Computed values

| crystal | space group | case | functional | result | experiment |
|---|---|---|---|---|---|
| ordered Zn0.5Cd0.5Se | R3m, No. 160 | periodic 1/1 multilayer | r2SCAN meta-GGA | calculated bandgap 1.20 eV | Zn0.5Cd0.5Se (alloy, F-43m): band gap 2.1 eV (experimental value quoted from Adachi's 2009 compilation) |
| MgSiAsP | I212121, No. 24 | periodic 1/1 multilayer | SCAN+rVV10 | electron effective mass m* 0.34 m_0 | - |
| Te2As2S | - | isolated sheet, 2L, θ = 180°, Te atop S | rVV10 | valence band maximum below the vacuum level 5.05 eV | - |
| NbS2 | P63mc | - | PBEsol+DMFT | largest persistent d-electron local moment in the paramagnet 0.159 Bohr magnetons; largest equal-time local magnetic moment of any d shell 1.677 Bohr magnetons; ratio of the quasiparticle effective mass to the band mass 1.120 | - |